First-principles data

Calculations on EuPO4 (P21/c) with PBE0 yield an isotropic shear modulus of 60.3 GPa, an isotropic Young's modulus of 156 GPa, an isotropic Poisson's ratio of 0.290, an elastic constant C11 of 245 GPa, an elastic constant C12 of 72.7 GPa and an elastic constant C13 of 83.4 GPa. As measured, it has a shear modulus of 62 GPa (polycrystal) and a Young's modulus of 162 GPa (polycrystal).
Calculations on Pb5Ge3O11 (P3) with LDA yield an elastic constant C33 of 100 GPa, an elastic constant C44 of 21.1 GPa and an elastic constant C66 of 21.6 GPa. When Pb5Ge3O11 (P3) is measured, the C33 is 94.2 GPa (298 K, ultrasonic), the C44 is 22.4 GPa (298 K, ultrasonic pulse superposition) and the C66 is 21.3 GPa (298 K, ultrasonic pulse superposition).
With revPBE+D3, we obtain for LuN (Fm-3m) a lattice constant a of 4.717 Å. Experiment gives it a = 4.765 Å (rocksalt).
With vdW-DF2, we obtain for scheelite-type BaWO4 an isotropic shear modulus of 25.5 GPa, an isotropic Young's modulus of 66.9 GPa, an isotropic Poisson's ratio of 0.310, an elastic constant C11 of 91.4 GPa, an elastic constant C12 of 50.6 GPa and an elastic constant C13 of 41.0 GPa.
Calculations on cubic CsSnCl3 with B3LYP yield an energy of formation of -1.57 eV/atom.
Calculations on alpha-Sn (Fd-3m) with HSEsol yield an elastic constant C33 of 74.5 GPa, an elastic constant C44 of 35.6 GPa and an elastic constant C66 of 35.6 GPa. In the lab, Sn (Fd-3m) shows a C44 of 36.2 GPa (gray tin, 300 K).
With HSE06, we obtain for AgNbO3 (Pbcm) an energy of formation of -1.95 eV/atom.
Calculations on corundum-type Mg4Ta2O9 (P-3c1) with vdW-DF3-opt2 yield a lattice constant a of 5.173 Å and a lattice constant c of 14.064 Å. Measurements on it find a = 5.161, c = 14.043 Å.
With vdW-DF-cx, we obtain for zircon-type YAsO4 (I41/amd) a calculated band gap of 4.07 eV.
Calculations on CoPS3 (C2/m) with r²SCANh yield a calculated least direct gap of 2.31 eV.
Calculations on C15 YFe2 (Fd-3m) with BEEF-vdW yield an energy of formation of -0.08 eV/atom.
With HSE06, we obtain for CrCl2 (Pnnm) a lattice constant a of 6.279 Å, a lattice constant b of 6.938 Å and a lattice constant c of 3.458 Å. In the lab, it shows a = 5.957, b = 6.621, c = 3.48 Å (diffraction, on the paper's own axes).
With PBEsol, we obtain for Cs2CuCl4 (Pnma) (remark: from a calculation that gave no moduli) an elastic constant C11 of 19.8 GPa, an elastic constant C12 of 6.7 GPa, an elastic constant C13 of 11.4 GPa, an elastic constant C33 of 22.2 GPa, an elastic constant C44 of -0.1 GPa and an elastic constant C66 of 2.4 GPa.
Calculations on Ca2MgSi2O7 (P-421m) with revPBE yield an elastic constant C33 of 130 GPa, an elastic constant C44 of 14.5 GPa and an elastic constant C66 of 57.3 GPa. Experimentally, it has a C33 of 151 GPa (295 K, piezoelectric resonance), a C44 of 30 GPa (295 K, piezoelectric resonance) and a C66 of 54 GPa (295 K, piezoelectric resonance).
With revTPSS, we obtain for InNbO4 (P2/c) an isotropic shear modulus of 62.6 GPa, an isotropic Young's modulus of 167 GPa, an isotropic Poisson's ratio of 0.335, an elastic constant C11 of 250 GPa, an elastic constant C12 of 143 GPa and an elastic constant C13 of 143 GPa.
Calculations on TiNiSb (F-43m) with r2SCAN yield a volume of 17.3 Å³/atom. As measured, it has a volume of 16.92 Å³/atom (diffraction).
Calculations on Mg10Si3O14(OH)4 (Pnn2) with revTPSS yield an energy of formation of -2.51 eV/atom. In experiments on Mg10Si3O14(OH)4 (superhydrous B, Pnnm), the formation enthalpy is -9328 kJ/mol (298 K, drop-solution calorimetry).
Calculations on Cr23C6 (Fm-3m) with r2SCAN yield a cohesive energy of 4.25 eV per atom. As measured, it has a cohesive energy of 5.02 eV per atom (cubic, atomization energy from thermochemical data at 298 K).
With revPBE+D3, we obtain for gamma-Sn3N4 an isotropic shear modulus of 95.8 GPa, an isotropic Young's modulus of 242 GPa, an isotropic Poisson's ratio of 0.264, an elastic constant C11 of 254 GPa, an elastic constant C12 of 130 GPa and an elastic constant C13 of 130 GPa. When it is measured, the shear modulus is 64 GPa (γ, spinel, nanoindentation).
With HSEsol, we obtain for Li2PbGeS4 (I-42m) a calculated least direct gap of 3.04 eV.
With HSEsol, we obtain for NdN (Fm-3m) (remark: 4f levels left out) a calculated band gap of 0.46 eV.
With QSGW with the vertex, we obtain for BiO(IO3) (Pca21) (r2SCAN+rVV10 optimized structure) a calculated least direct gap of 4.68 eV.
With revPBE+D3, we obtain for tetragonal Heusler Rh2FeSn a net moment of 0.97 μB/atom. Experiment gives Rh2FeSn (I4/mmm) a saturation moment per atom of 0.76 μB (tetragonally distorted Heusler, from low-field study).
With r²SCAN+rVV10, we obtain for BaHo2ZnO5 (Pnma) a volume of 13.4 Å³/atom. In experiments on it, the volume is 13.87 Å³/atom (diffraction).